Calculated properties

[PBEsol] cubic ordered CdTe0.25S0.75 [P-43m], +2.4% uniaxial strain along [111]: unit cell dimension a = 6.016 Å, density ρ = 5.139 g cm⁻³, nearest-neighbor distance averaged over all atoms = 2.580 Å, minimum first-shell distance around S = 2.551 Å, d_max from S to its first coordination shell = 2.565 Å, average Poisson strain = -0.753 %
[optB86b-vdW] orthorhombic AgO2 [Cmcm]: D(E) averaged from about 0.2 eV below to about 0.2 eV above EF = 0.690 states/eV per atom
[rSCAN] GdPt4In [F-43m]: D(E) averaged from about 0.2 eV below to about 0.2 eV above EF = 0.517 states/eV per atom, degree of spin polarisation around EF = 6.20 %, highest spin moment of any atom = 6.784 μB
[rev-vdW-DF2] monoclinic ordered SnTe1.5S0.5 [Cm]: D(E) averaged from about 0.4 eV below to about 0.4 eV above EF = 0.531 states/eV per atom
[SCAN] monoclinic ordered Ba0.5Sr0.5TiO3 [Cm] (remark: doubtful: it includes the strain energy of another functional's geometry): total energy with respect to the P4/mmm structure = -1.43 meV per atom
[SevenNet-l3i5 (machine-learned potential)] rhombohedral PtCo2NiSi8 [R3m]: arithmetic mean of the Voigt and Reuss shear moduli = 28.85 GPa, Young's modulus (Voigt–Reuss–Hill average) = 81.55 GPa, elastic constant C11 = 197.3 GPa, elastic constant C12 = 130.6 GPa, elastic constant C13 = 137.0 GPa, elastic constant C33 = 209.6 GPa
[LAK] hexagonal ordered Ti0.5Zr0.5N [P-6m2]: E_form = -1.68 eV atom⁻¹
[PBE+D3(BJ)] tetragonal Sn3CuO4 [P4mm]: E_form = -1.10 eV atom⁻¹
[PBE] hexagonal InN, -2.25% biaxial strain in the (10-10) plane: frequency of the lowest Γ-point optical mode (negative values denote imaginary frequencies) = 81.92 cm⁻¹
[PET-OMat-S+D3(BJ) (machine-learned potential)] tetragonal LiOH [P4/nmm]: volume per atom = 8.4 Å3/atom [experimental value: volume = 9.08 Å³/atom (diffraction)]
[r2SCANh] tetragonal Ba3HfTi2O9 [P4mm], -2% uniaxial strain along [001]: calculated min. direct gap = 3.046 eV
[PET-OMat-S (machine-learned potential)] Pd2Au [Cmcm]: volume per atom = 16.1 Å3/atom
[PBE] cubic Cu [Fm-3m]: bulk elastic modulus = 147 GPa [experimental value: bulk modulus = 140 GPa (fcc)]
[SCAN] monoclinic ordered CuIn0.75Al0.25O2 [P2/m], at 2 GPa (remark: doubtful): directional harmonic mean hole mass ⟨1/mh*⟩⁻¹ = 3.199 m_0
[HSE06@PBE] Ca2SbTaO6 [I4/m]: calculated min. direct gap = 2.517 eV
[GLLB-SC] orthorhombic LiC [Immm], -0.75% biaxial strain in the (100) plane: directional harmonic mean hole mass ⟨1/mh*⟩⁻¹ = 1.828 m_0
[PBE] cubic Cs2PdCuF6 [Fm-3m]: volume per atom = 16.2 Å3/atom
[LAK] monoclinic CuScW2O8 [P2] (remark: doubtful): effective mass of electrons = 2.61 m_0
[LDA] monoclinic ordered Zr0.2Ti0.8N [C2/m]: D(E) averaged from about 0.2 eV below to about 0.2 eV above EF = 0.401 states/eV per atom
[PET-OMat-S (machine-learned potential)] HfSn2S5Se, two-dimensional crystal, +1.2% biaxial strain in its plane: E_strain = 2.778 meV per atom, average in-plane stress σ2D (+ tensile, − compressive) = 0.909 N/m
[r2SCAN] monoclinic CoCuAl5 [Cm]: volume per atom = 14.1 Å3/atom
[LDA] chalcopyrite CuGaSe2, -0.8% biaxial strain in the (001) plane (remark: without LO-TO splitting): ω_max(Γ) = 256 cm⁻¹ [experimental value: unstrained CuGaSe2 (I-42d): highest zone-centre phonon = 257 cm⁻¹ (polarised infrared reflectivity)]
[r2SCAN+D3(BJ)] trigonal ordered AgGaSe1.5Te0.5 [P3m1]: density ρ = 5.635 g cm⁻³, nearest-neighbor distance averaged over all atoms = 2.505 Å, unit cell dimension a = 3.998 Å, unit-cell parameter c = 30.65 Å, mean distance between the silver site and the 4 closest atoms = 2.546 Å
[LDA (VWN)] FeCoTe2, sheet, +1.5% biaxial strain in its plane (remark: doubtful): D(E) averaged from about 0.2 eV below to about 0.2 eV above EF = 0.577 states/eV per atom
[r2SCAN+rVV10] CuF2 [Pbca]: volume per atom = 10.7 Å3/atom [experimental value: CuF2 (P21/c): volume = 11.57 Å³/atom (diffraction)]
[PBE] hexagonal LaY [P-6m2], +3.6% biaxial strain in the (0001) plane: volume per atom = 37.0 Å3/atom
[PBE] monoclinic Sn3Ge8Si3 [Cm]: calculated Eg = 0.00 eV
[vdW-DF-C09] hexagonal SbVSe4 [P6_3/mmc]: net magnetic moment μ = 0.17 μ_B/atom
[r2SCAN] tetragonal SnBi [I-4m2], +1.2% biaxial strain in the (100) plane: frequency of the lowest Γ-point optical mode (negative values denote imaginary frequencies) = 42.59 cm⁻¹
[Stillinger-Weber (force field)] HgZn3Te4 [P3m1], +1.5% biaxial strain in the (11-20) plane: E_strain = 3.173 meV per atom, mean biaxial stress (tension positive) = 1.119 GPa
[PBEsol] hexagonal ErGa2 [P6/mmm], +1% biaxial strain in the (10-10) plane: net magnetic moment μ = 0.83 μ_B/atom
[GLLB-SC] TaN [I41md], +2% biaxial strain in the (001) plane, other dimensions held: directional harmonic mean hole mass ⟨1/mh*⟩⁻¹ = 0.231 m_0